DFT results

compound & symmetry & case & experiment & method & volume [Å³ per atom] \\
\hline
Cd3Hg5Te8 & R3m & - & - & PET-MAD-S 1.6 (machine-learned potential) & 35.4 \\
Pb3SiC & Cm, monoclinic & - & - & GGA-PBEsol & 25.4 \\
CaAgAuGeS4 & C2, monoclinic & - & - & PET-OMAD-S+D3(BJ) (machine-learned potential) & 20.4 \\
Fe6Co2MnNi & I4mm & I4mm order with 71% unlike pairs & - & GGA-PBEsol & 10.9 \\
ordered Cu2HgSi0.5Ge0.5S2Se2 & P1, triclinic & P = 8 GPa & - & MACE-MPA-0 (machine-learned potential) & 19.7 \\
B2 rhodium aluminide & Pm-3m, cubic & (110) biaxial strain, ε = -1% & - & GGA-PBEsol & 13.1 \\
CsK2F3 & P-3m1, trigonal & - & - & PET-MAD-S 1.6+D3(BJ) (machine-learned potential) & 21.0 \\
Sc4CSeS2 & P-1 & - & - & GGA-PBEsol & 16.6 \\
K3Na2AuO2Te & P-4m2, tetragonal & - & - & SevenNet-0 (machine-learned potential) & 27.3 \\
K2Hf2O5 & C2/m, monoclinic & - & - & MACE-MPA-0 (machine-learned potential) & 18.7 \\
ScNi2Si3 & I4/mmm & - & - & r²SCAN & 14.0 \\
Sr2Pd3CdBi4 & P-4m2, tetragonal & - & - & PET-MAD-S 1.6 (machine-learned potential) & 26.5 \\
ordered Hg0.4Cd0.6Se0.8Te0.2 & Imm2, orthorhombic & - & - & Stillinger-Weber (force field) & 29.0 \\
Al2PAs & P3m1 & - & - & PBEsol+D3 & 21.4 \\
lutetium scandate (LuScO3) & R3m, rhombohedral & - & - & r²SCAN & 13.2 \\
Ti3VMo4Pd4 & I4mm, tetragonal & - & - & SevenNet-l3i5 (machine-learned potential) & 15.6 \\
Cd4BeSTe4 & R3m, rhombohedral & - & - & PET-OMAD-S (machine-learned potential) & 29.7 \\
SnIBr2 & C2/m, monoclinic & (001) biaxial strain, ε = -3% & - & r2SCAN+D3(BJ) & 40.8 \\
Hf2MoPb & P4/mmm, tetragonal & - & - & OFR2 & 19.9 \\
C8H4Cl2N2 & C2/c & at 2 GPa & C8H4Cl2N2 (C2/c) at ambient pressure: volume 12.25 Å³/atom (120 K, diffraction) & rVV10 & 10.7 \\
La4O3 & I4/mmm, tetragonal & - & - & OFR2 & 19.3 \\
YSc4N5 & R-3m, rhombohedral & -1% strain applied along the [1-100] axis & - & MACE-MPA-0 (machine-learned potential) & 12.1 \\
Ca2LaNbO6 & C2/m, monoclinic & - & - & r²SCAN & 14.3 \\
CrAl12 & Im-3, cubic & - & - & HSE12s & 15.9 \\